Calculated properties

r2SCAN+D3(BJ) run on HfVS₂Se₂ (space group #8), neutral Vac_Se defect (next to 1 Hf and 2 V), periodic cell with 36 atoms finished: density of electronic states g(E) within roughly 0.4 eV on either side of the Fermi level = 0.296 states/eV per atom, spin polarization near the Fermi level = 90.57 %, total spin magnetic moment of the cell = 8 μB, largest on-site spin moment = 1.662 μB
PBEsol run on Mg₂Pd₅Ag₃Au₂ (space group #8) finished: density of electronic states g(E) within roughly 0.4 eV on either side of the Fermi level = 0.373 states/eV per atom, ΔE_mix vs. C2/m Mg₂Pd₅Au₅ and C2/m Mg₂Pd₅Ag₅ = -13.18 meV per atom
PBEsol run on Ca8As5P (space group I-4) finished: density of electronic states g(E) within roughly 0.4 eV on either side of the Fermi level = 0.641 states/eV per atom
EV93 run on La₂Ir₄NiGe₃ (space group #115), Au_Ir defect (site 1 of 3), 1 out of 12 finished: density of electronic states g(E) within roughly 0.4 eV on either side of the Fermi level = 0.700 states/eV per atom
optPBE-vdW run on La₃Ru (space group #62), Zr_La defect (site 1 of 2), 8.33% Zr-doped finished: density of electronic states g(E) within roughly 0.4 eV on either side of the Fermi level = 1.206 states/eV per atom
r²SCAN run on AgP2F12 (space group P-1) (remark: doubtful: the average over energy may be far from the value at the Fermi level itself, and can even change the other way) finished: density of electronic states g(E) within roughly 0.4 eV on either side of the Fermi level = 0.197 states/eV per atom
rMS-RPBEl run on Mg₆IrZn (space group #139) finished: density of electronic states g(E) within roughly 0.4 eV on either side of the Fermi level = 0.312 states/eV per atom
SG4 run on Li₂ZrCoCu₂Al₃ (space group #38) finished: density of electronic states g(E) within roughly 0.4 eV on either side of the Fermi level = 0.555 states/eV per atom
r2SCAN+SOC run on LaYAuZn (space group #99), neutral Auᵢ defect, periodic cell with 32 atoms finished: density of electronic states g(E) within roughly 0.4 eV on either side of the Fermi level = 0.737 states/eV per atom
optB88-vdW run on TiPtSeSTe2 (space group P1) finished: density of electronic states g(E) within roughly 0.4 eV on either side of the Fermi level = 0.277 states/eV per atom
PBEsol run on A15 Nb₃Sn (space group #223), Pd_Sn defect, 1 out of 8 finished: density of electronic states g(E) within roughly 0.4 eV on either side of the Fermi level = 1.121 states/eV per atom
r²SCAN run on ZrMn₆Ge₆ (space group #191) finished: density of electronic states g(E) within roughly 0.4 eV on either side of the Fermi level = 0.345 states/eV per atom, spin polarization near the Fermi level = 7.05 %, largest on-site spin moment = 2.381 μB; vs lab value: ordered moment 2.15 μB (for Mn, 2 K, neutron powder diffraction)
PBEsol run on T′-phase La₂CuO₄, Mo_La defect, 1 out of 10 finished: density of electronic states g(E) within roughly 0.4 eV on either side of the Fermi level = 0.149 states/eV per atom, spin polarization near the Fermi level = -2.08 %, total spin magnetic moment of the cell = 1.034 μB
PBEsol run on Hf₂TiRh₂NiAl₃ (space group #38) finished: density of electronic states g(E) within roughly 0.4 eV on either side of the Fermi level = 0.523 states/eV per atom
HSE12s run on Li₂ScMnS₄ (space group #10) finished: density of electronic states g(E) within roughly 0.4 eV on either side of the Fermi level = 0.126 states/eV per atom, spin polarization near the Fermi level = 98.63 %, largest on-site spin moment = 4.247 μB
PBEsol run on Nb₃Au₂ (space group #139), Si_Nb defect (next to 5 Au and 9 Nb), 3.7% Si-doped finished: density of electronic states g(E) within roughly 0.4 eV on either side of the Fermi level = 0.641 states/eV per atom